DFT results

According to DFT-r2SCAN, B4NP2Sb in #156 (remark: without LO-TO splitting) has a top zone-centre optical mode of 922 1/cm. At the SevenNet-0 (machine-learned potential) level, barium tin nitride (BaSnN2) in #129 (remark: without LO-TO splitting) shows a top zone-centre optical mode of 541 1/cm. At the DFT-HSE06 level, WPd2Ag intermetallic in #123 (remark: without LO-TO splitting) shows a top zone-centre optical mode of 214 1/cm. According to PET-OMat-S+D3(BJ) (machine-learned potential), delafossite AgInO2 (remark: without LO-TO splitting) has a top zone-centre optical mode of 583 1/cm. When it is measured, the highest zone-centre phonon is 614 cm⁻¹ (3-layer polytype, powder, Raman).